Computed values

formula & symmetry & system & method & remark & result & measured \\
\hline
O1-NiO2 & P-3m1 & Sc substituting for Ni, 1 in 9 & rVV10 & - & calculated largest energy gap near the Fermi level 0.302 eV; calculated E$_{LUMO}$ − E$_{HOMO}$ 0.000 eV & - \\
MnPd14Ga & P4/mmm & Zn substituting for Pd (site 2 of 5), 1 in 28 & PBEsol & doubtful & net spin magnetic moment per cell 10.47 μ_B & - \\
B2 Ga1 P2 Sb1 & P3m1 & substitutional Ge impurity at the P site (next to 3 B and 1 Ga), 1 out of 8 & HSE06 & doubtful: it includes the strain energy of another functional's geometry & energy of substitution 0.5 eV & - \\
Cr3 In1 Mg2 S8 & R$\bar{3}$m & substitutional Ag impurity at the Mg site, 1 out of 4 & PBEsol+DMFT & not the ground state & largest long-lived d-shell local moment in the paramagnetic state 3.136 μ_B; maximum equal-time d-shell moment 3.341 μ_B & - \\
Ag3 K1 Rb2 Sb2 & R$\bar{3}$m & neutral Rb-on-K antisite, 32 atoms per supercell, pure elements as reference & r2SCAN & - & energy of formation -0.1 eV & - \\
MgIr2Zn6 & R-3m & (11-20) surface, 7.3 Å film & PBEsol & - & workfunction 4.2 eV & - \\
Ag1 O8 P3 & C2/m & (110) slab, t$_{film}$ = 12.3 Å & HISS & doubtful: it includes the strain energy of another functional's geometry & surface formation energy 1.5 J m⁻² & - \\
As2 B2 Ga1 Sb1 & Imm2 & - & PET-MAD-S 1.6 (machine-learned potential) & without LO-TO splitting & highest optical phonon frequency at Γ 628 cm⁻¹ & - \\
Ag1 C1 N1 S1 & Pnnm & - & HSE06 & - & lattice parameter along the a axis 7.202 Å; b-axis length 11.48 Å; lattice parameter c 4.271 Å & a = 7.043, b = 11.219, c = 4.083 Å (diffraction, on the paper's own axes) \\
TiZr4In & P2/m & - & HISS & - & average DOS within approximately ±0.4 eV of the Fermi level 0.775 states/eV per atom & - \\
As1 Ga1 Sn2 & I$\bar{4}$2d & - & SevenNet-l3i5 (machine-learned potential) & - & average volume per atom 30 Å^3/atom & - \\
B1 Bi1 Ca1 S4 & P$\bar{1}$ & neutral S vacancy (site 1 of 3), supercell size: 28 atoms & HSE06+D3(BJ) & - & calculated largest energy gap near the Fermi level 2.212 eV; calculated E$_{LUMO}$ − E$_{HOMO}$ 2.212 eV & - \\
Cu2 Ni1 O3 & Pmmn & (010) slab, t$_{film}$ = 9.3 Å & r2SCAN & not the ground state; doubtful & highest spin magnetic moment among all atomic sites 1.400 μ_B & - \\
Ag1 Pd4 Sn1 & - & (100) film, ~8 Å thick, indexed on the ordered crystal's axes, outermost Pd replaced by Ni & r2SCAN & doubtful & workfunction 4.1 eV & - \\
Al4PAsSb2 & I-4 & neutral Sb vacancy (site 2 of 2), 40-atom cell & HSE06 & - & calculated largest energy gap near the Fermi level 1.071 eV; calculated E$_{LUMO}$ − E$_{HOMO}$ 0.000 eV; net spin magnetic moment per cell 1 μ_B; highest spin magnetic moment among all atomic sites 0.061 μ_B & - \\
SrPdTe & I41md & (110) surface, 14.1 Å film & PBEsol & - & ionization potential 3.7 eV & - \\